DFT results

r2SCAN run on K2RbIrH6 [Fm-3m] finished: electron effective mass = 0.48 m0
HISS run on Pb2BiSbSe5 [Cm], on the lattice of Sn2BiSbSe5 finished: calculated bandgap = 0.95 eV
r2SCAN run on Ta3W2 [I4/mmm], on the lattice of Ta3Nb2 finished: bulk resistivity at room temperature = 14.0 μΩ cm [measured: unstrained Ta0.6W0.4 (alloy, Im-3m): resistivity = 31 μΩ cm (polycrystal, powder metallurgy, read from smoothed curve)]
LDA run on Ga4AlP2As3 [R3m] (remark: doubtful: it includes the strain energy of another functional's geometry) finished: formation enthalpy = -0.38 eV atom⁻¹
r2SCAN+D3(BJ) run on Hf3Se4Te2 [C2/m] finished: calculated lowest direct band-gap energy E_dir = 0.527 eV
r2SCAN run on TiSi2C3 [P3m1] (remark: doubtful) finished: hole effective mass m_h* harmonically averaged over directions = 0.712 m0
r2SCAN run on SnSiAs2 [I-42d] (remark: without LO-TO splitting) finished: top zone-centre optical mode = 389 cm^-1
HSE06 run on KTaO3 [Pm-3m], +2% uniaxial strain along [111], other dimensions held finished: calculated lowest direct band-gap energy E_dir = 4.053 eV, strain energy = 5.209 meV atom⁻¹, stress along the uniaxial loading direction (positive for tension) = 6.917 GPa [measured: unstrained KTaO3 (Pm-3m): smallest direct gap = 4.15 eV (295 K, spectroscopic ellipsometry)]
r2SCAN run on NbAl [P6_3/mmc] finished: calculated bandgap = 0.00 eV
HSE06+D3(BJ) run on Nb2Se3Te [P-6m2] finished: cell volume per atom = 21.4 Å3/atom
PBEsol run on Au2In2S3Se [C2] (remark: doubtful) finished: hole effective mass m_h* harmonically averaged over directions = 0.933 m0
HSE06 run on ScTiN [P3m1] finished: lowest zone-center optical phonon frequency (negative if imaginary) = 228.9 cm^-1
r2SCAN run on BaRu2Sb2 [I4/mmm] finished: lowest zone-center optical phonon frequency (negative if imaginary) = 82.40 cm^-1
r2SCAN run on LaCdO2Br [I4mm] finished: cell volume per atom = 21.5 Å3/atom
r2SCAN run on α-NaS [P-62m] finished: cell volume per atom = 22.0 Å3/atom [measured: NaS (R-3m): volume = 26.23 Å³/atom (diffraction)]
r2SCAN run on ZnS [P3m1], +1% biaxial strain in the (10-10) plane (remark: without LO-TO splitting) finished: top zone-centre optical mode = 337 cm^-1 [measured: unstrained ZnS (F-43m): highest zone-centre phonon = 277.5 cm⁻¹ (16 K, Raman scattering)]
PBEsol run on MgLa3O [Pm-3m] finished: cell volume per atom = 25.7 Å3/atom
PBEsol run on CaMg2Bi2 [P-3m1] finished: lowest zone-center optical phonon frequency (negative if imaginary) = 57.57 cm^-1, κ_l,avg (300 K) = 4.197 W m-1 K-1, in-plane (⊥ c) lattice thermal conductivity at 300 K = 4.048 W m-1 K-1, κ_L,c(300 K) = 4.495 W m-1 K-1, Tr(κ_L)/3 at 300 K with zero isotopic mass variance = 4.216 W m-1 K-1 [measured: thermal conductivity = 2.91 W/(m K) (polycrystal, 295 K, less the electrons' part, measured total less Wiedemann-Franz electronic part)]
WC run on NbMo2Al9 [Fmmm] finished: formation enthalpy = -0.32 eV atom⁻¹
PBEsol run on ZrRuRh2B [P4/mmm] finished: lowest zone-center optical phonon frequency (negative if imaginary) = 126.4 cm^-1, phonon-limited basal-plane resistivity at 300 K = 39.43 μΩ cm, c-axis electron-phonon resistivity at 300 K = 21.84 μΩ cm, electron-phonon coupling parameter = 0.453, electron mean free path λ (300 K) = 5.591 nm
WC run on TaTi2C [P6_3/mmc] (remark: doubtful: it includes the strain energy of another functional's geometry) finished: formation enthalpy = -0.46 eV atom⁻¹
OFR2 run on ScIn2AlN4 [R-3m], +1.2% biaxial strain in the (0001) plane finished: strain energy = 4.439 meV atom⁻¹, average of the two in-plane principal stresses (tension taken as positive) = 5.355 GPa
PBEsol run on CsNaPbF6 [P312] finished: G_H = 7.42 GPa, polycrystalline Young's modulus (Hill) = 19.65 GPa, elastic stiffness coefficient c11 = 31.91 GPa, elastic stiffness coefficient c12 = 17.87 GPa, elastic stiffness coefficient c13 = 12.68 GPa
mBEEF run on Ca3Ag2Zn2P4 [P-3m1] finished: average DOS within approximately ±0.4 eV of the Fermi level = 0.049 states/eV per atom